Calculated properties

compound & space group & case & theory & remark & result & lab value \\
\hline
SiSSe & P-1 & Cl substituting for S, 1 in 12 & DD-r2SCANH & - & theoretical maximum bandgap in the neighbourhood of the Fermi energy 2.762 eV; theoretical E$_{gap}$ (HOMO-LUMO) 2.762 eV; total magnetic moment per cell 1 Bohr magnetons; maximum atom-resolved spin moment 0.283 Bohr magnetons & - \\
Ba$_{2}$IP & R-3m, #166 & neutral Ba monovacancy, 28-atom cell & HSE06 & - & theoretical maximum bandgap in the neighbourhood of the Fermi energy 1.187 eV; theoretical E$_{gap}$ (HOMO-LUMO) 0.614 eV; total magnetic moment per cell 2 Bohr magnetons; maximum atom-resolved spin moment 0.238 Bohr magnetons & - \\
CsScHgF6 & P312 & neutral Cs interstitial, 27-atom cell & evGW@r2SCAN & doubtful & theoretical maximum bandgap in the neighbourhood of the Fermi energy 3.836 eV & - \\
HfPtS$_{6}$Sn & P3m1, #156 & - & r2SCANh & - & theoretical maximum bandgap in the neighbourhood of the Fermi energy 1.645 eV; theoretical E$_{gap}$ (HOMO-LUMO) 1.645 eV & - \\
CrSiTe$_{3}$ & R-3, #148 & - & HSE06 & - & theoretical maximum bandgap in the neighbourhood of the Fermi energy 0.841 eV; theoretical E$_{gap}$ (HOMO-LUMO) 0.841 eV; maximum atom-resolved spin moment 3.444 Bohr magnetons & band gap = 0.4 eV (layered rhombohedral R-3, single crystal, 300 K, UV-visible absorption), ordered moment = 2.8 μB (rhombohedral van der Waals layered, single crystal, for Cr, 2 K, isothermal magnetization) \\
antifluorite Li$_{2}$O & - & substitutional Si on the O site, 1 in 16 & r2SCANh & doubtful & theoretical maximum bandgap in the neighbourhood of the Fermi energy 1.919 eV & undoped Li2O (Fm-3m): band gap = 8.0 eV (single crystal) \\
InSb$_{5}$Se$_{4}$Te$_{5}$ & - & neutral Sb antisite on the Se site (site 1 of 4) in a sheet, 30-atom cell & HSE06 & - & theoretical maximum bandgap in the neighbourhood of the Fermi energy 0.889 eV; theoretical E$_{gap}$ (HOMO-LUMO) 0.000 eV & - \\
O$_{9}$Sc$_{2}$Y$_{4}$ & C2/m, #12 & neutral Sc monovacancy, 30-atom cell & DD-r2SCANH & doubtful & theoretical maximum bandgap in the neighbourhood of the Fermi energy 3.304 eV & - \\
Bi$_{2}$CaO$_{4}$ & C2/m, #12 & substitutional Zr on the Bi site, 1 in 8 & vdW-DF2 & - & theoretical maximum bandgap in the neighbourhood of the Fermi energy 1.552 eV; theoretical E$_{gap}$ (HOMO-LUMO) 0.000 eV & - \\
beta-O$_{4}$SiSr$_{2}$ & - & substitutional Pb on the Si site, 1 in 4 & LDA & - & theoretical maximum bandgap in the neighbourhood of the Fermi energy 2.320 eV; theoretical E$_{gap}$ (HOMO-LUMO) 2.320 eV & - \\
Ga$_{4}$Se$_{3}$Te & Pmn2$_{1}$, #31 & neutral Se monovacancy (site 1 of 3), 32-atom cell & LDA & - & theoretical maximum bandgap in the neighbourhood of the Fermi energy 0.231 eV; theoretical E$_{gap}$ (HOMO-LUMO) 0.231 eV & - \\
Mn$_{2}$Na$_{3}$O$_{6}$Sb & C2/m, #12 & - & HSE06 & - & theoretical maximum bandgap in the neighbourhood of the Fermi energy 2.746 eV; theoretical E$_{gap}$ (HOMO-LUMO) 2.746 eV; maximum atom-resolved spin moment 4.439 Bohr magnetons & - \\
Sc2MnTiO6 & R3 & Cr substituting for Mn, 1 in 4 & HSE06 & doubtful: the run may have ended in a false, metastable or unconverged electronic or spin state & theoretical maximum bandgap in the neighbourhood of the Fermi energy 2.541 eV; theoretical E$_{gap}$ (HOMO-LUMO) 0.000 eV & - \\
Al$_{3}$In$_{2}$P$_{2}$Sb$_{3}$ & Cm, #8 & - & HSE06 & - & theoretical maximum bandgap in the neighbourhood of the Fermi energy 0.426 eV; theoretical E$_{gap}$ (HOMO-LUMO) 0.426 eV & - \\
YSc4AlN6 & P3m1 & - & HSE06 & - & theoretical maximum bandgap in the neighbourhood of the Fermi energy 1.019 eV; theoretical E$_{gap}$ (HOMO-LUMO) 1.019 eV & - \\
NaInSb & P1 & As substituting for Sb (8-fold site), 1 in 12 & PBE0 & doubtful & theoretical maximum bandgap in the neighbourhood of the Fermi energy 0.825 eV; theoretical E$_{gap}$ (HOMO-LUMO) 0.825 eV & - \\